{"formula": "GeSi₃", "sg": "P3m1, trigonal", "case": "(0001)-plane biaxial strain: +3%, cell clamped out of plane", "measured": "Si0.75Ge0.25 (diamond-type random alloy, Fd-3m): highest zone-centre phonon = 502 cm⁻¹ (film, 300 K, Raman scattering)", "xc": "r2SCAN", "remark": "without LO-TO splitting", "top zone-centre optical mode [cm^-1]": 468}
{"formula": "SnPtSe₄", "case": "sheet, biaxial strain ε∥ = -2%", "xc": "PET-MAD-S 1.6 (machine-learned potential)", "remark": "without LO-TO splitting", "top zone-centre optical mode [cm^-1]": 226}
{"formula": "rock-salt LaS", "sg": "Fm-3m", "case": "-1% biaxial strain in the (001) plane", "xc": "PET-OMat-S (machine-learned potential)", "remark": "without LO-TO splitting", "top zone-centre optical mode [cm^-1]": 264}
{"formula": "NbCoSi", "sg": "P-62m", "xc": "PET-OMat-S (machine-learned potential)", "remark": "without LO-TO splitting", "top zone-centre optical mode [cm^-1]": 422}
{"formula": "Zn₅HgSe₂Te₄", "sg": "P3m1, trigonal", "xc": "PET-MAD-S 1.6 (machine-learned potential)", "remark": "without LO-TO splitting", "top zone-centre optical mode [cm^-1]": 227}
{"formula": "LaAl₃O₆", "sg": "R3, rhombohedral", "xc": "MACE-MPA-0 (machine-learned potential)", "remark": "without LO-TO splitting", "top zone-centre optical mode [cm^-1]": 741}
{"formula": "TiW", "sg": "Pm-3m, cubic", "case": "(001) in-plane biaxial strain of +1%", "xc": "EAM (force field)", "remark": "without LO-TO splitting", "top zone-centre optical mode [cm^-1]": 249}
{"formula": "BaAl₂TiO₆", "sg": "P4/mmm, tetragonal", "xc": "MACE-MPA-0 (machine-learned potential)", "remark": "without LO-TO splitting", "top zone-centre optical mode [cm^-1]": 895}
{"formula": "CaF2-type CoSi₂", "xc": "GFN1-xTB (tight binding)", "remark": "without LO-TO splitting", "top zone-centre optical mode [cm^-1]": 336}
{"formula": "Au2Bi", "sg": "Fd-3m", "xc": "PET-OMAD-S (machine-learned potential)", "remark": "without LO-TO splitting", "top zone-centre optical mode [cm^-1]": 188}
{"formula": "In₂GaAlO₄", "sg": "P-3m1, trigonal", "xc": "MACE-MPA-0 (machine-learned potential)", "remark": "without LO-TO splitting", "top zone-centre optical mode [cm^-1]": 585}
{"formula": "GaAlN₂", "sg": "P3m1, trigonal", "case": "(0001)-plane biaxial strain: +2.25%, cell clamped out of plane", "xc": "PBE", "remark": "without LO-TO splitting", "top zone-centre optical mode [cm^-1]": 657}
{"formula": "YLuO₃", "sg": "P3m1, trigonal", "case": "(0001) in-plane biaxial strain of +3%", "xc": "PBE", "remark": "without LO-TO splitting", "top zone-centre optical mode [cm^-1]": 480}
{"formula": "HfSnSi₂O₈", "sg": "I-4m2, tetragonal", "xc": "PBE", "remark": "without LO-TO splitting", "top zone-centre optical mode [cm^-1]": 969}
{"formula": "Ba2AgSb", "sg": "Fm-3m", "case": "+0.5% biaxial strain in the (110) plane", "xc": "PBE", "remark": "without LO-TO splitting", "top zone-centre optical mode [cm^-1]": 88}
{"formula": "InF₃", "sg": "Pm-3m, cubic", "case": "cell parameters taken from ScF₃", "xc": "vdW-DF2", "remark": "without LO-TO splitting", "top zone-centre optical mode [cm^-1]": 657}
{"formula": "W₃Re", "sg": "Immm, orthorhombic", "case": "under uniaxial strain of +1.5% in the [001] direction", "xc": "PBEsol", "remark": "without LO-TO splitting", "top zone-centre optical mode [cm^-1]": 207}
{"formula": "In₇P₅As₂", "sg": "R3m, rhombohedral", "xc": "MACE-MPA-0 (machine-learned potential)", "remark": "without LO-TO splitting", "top zone-centre optical mode [cm^-1]": 325}
{"formula": "SrC₂-II", "measured": "SrC2 (I4/mmm): highest zone-centre phonon = 1850 cm⁻¹ (powder)", "xc": "PBEsol", "remark": "without LO-TO splitting", "top zone-centre optical mode [cm^-1]": 1885}
{"formula": "tetragonal PbTiO₃", "sg": "P4mm, tetragonal", "case": "under uniaxial strain of +1.6% in the [001] direction", "measured": "unstrained PbTiO3 (tetragonal, P4mm): highest zone-centre phonon = 794 cm⁻¹ (single crystal, A1(LO3) mode, Raman)", "xc": "PBE", "remark": "without LO-TO splitting", "top zone-centre optical mode [cm^-1]": 754}
{"formula": "HfZrTaN₃", "sg": "P3m1, trigonal", "xc": "PET-OMat-S (machine-learned potential)", "remark": "without LO-TO splitting", "top zone-centre optical mode [cm^-1]": 531}
{"formula": "Cu₃AgBr₄", "sg": "P-43m, cubic", "xc": "PBEsol", "remark": "without LO-TO splitting", "top zone-centre optical mode [cm^-1]": 169}
{"formula": "NiGa4", "sg": "I4/mmm", "xc": "PBEsol", "remark": "without LO-TO splitting", "top zone-centre optical mode [cm^-1]": 246}
{"formula": "K₂CdZnP₂", "sg": "P-6m2, hexagonal", "xc": "r2SCAN", "remark": "without LO-TO splitting", "top zone-centre optical mode [cm^-1]": 326}